According to r2SCAN meta-GGA, ordered Hg₀.₇₅Cd₀.₂₅Te (P4̄3m, #215) has a bulk elastic modulus of 40 GPa.

According to r²SCAN+rVV10, Ag₃Al₅ (Cm, #8) has an enthalpy of formation of -0.02 eV atom⁻¹.

At the r2SCAN meta-GGA level, the (121) surface of TlCu2O2 (Imma) shows a specific surface energy of 0.64 J/m^2.

As measured, Sr0.5Ca0.5CO3 (Pmc21) has a volume of 12.24 Å³/atom (diffraction). At the r²SCAN+rVV10 level, ordered Sr₀.₅Ca₀.₅CO₃ (Pmc2₁, #26) shows a cell volume per atom of 12.1 Å³ per atom.

According to r2SCAN meta-GGA, Mg₂Pd₂₁P₆ (Fm3̄m, #225) has a bulk elastic modulus of 169 GPa.

According to a calculation of effective masses (r²SCAN on HSE06's structure, without spin-orbit coupling), AgPtPS₂ (P2₁/c, #14) has a conduction-band density of states effective mass of 1.56 m₀, a hole density-of-states effective mass of 2.89 m₀, a direction-averaged hole mass of 2.01 m₀, a minimum interband spacing to the next-higher band over near-edge electron states of 0.17 eV, a minimum directional electron effective mass of 0.45 m₀ and a largest principal value of the conduction-band effective mass tensor of 1.09 m₀.

At the r2SCAN meta-GGA level, Pd₄CuGa (C2/m, #12) shows a theoretical density of 10.96 g/cm3, an energy above the convex hull of competing phases of 16 meV per atom, an E_coh per atom of 4.24 eV atom⁻¹ and a DOS(EF) of 0.33 per eV per atom.

According to r2SCAN meta-GGA, a (213̄0)-oriented surface of wurtzite beryllia has a specific surface energy of 1.63 J/m^2.

According to r²SCAN+rVV10, a (102)-oriented surface of La₄Zn₃Bi₈ (I4̄2m, #121) has a specific surface energy of 0.77 J/m^2.

According to r2SCAN meta-GGA, Y₁₆Si₄₈N (P4mm, #99) (without spin polarization) has a theoretical density of 4.06 g/cm3, an E_coh per atom of 4.83 eV atom⁻¹ and a DOS(EF) of 0.33 per eV per atom.

At the r²SCAN+rVV10 level, Ac₃SnSe₂ (C2/c, #15) shows a shear modulus of 32 GPa and an E-modulus of 80 GPa.

Experiment gives Ca2SnO4 (Pbam) a band gap of 5.05 eV. At the G0W0 with the Bethe-Salpeter equation (from r²SCAN) level, dicalcium stannate (Pbam, #55) shows a theoretical optical band gap (G0W0-BSE) of 4.87 eV, a lowest G₀W₀-BSE excitation energy at Q = 0 of 4.91 eV and a theoretical exciton binding energy Eb accounted for in the optical band gap of 0.36 eV.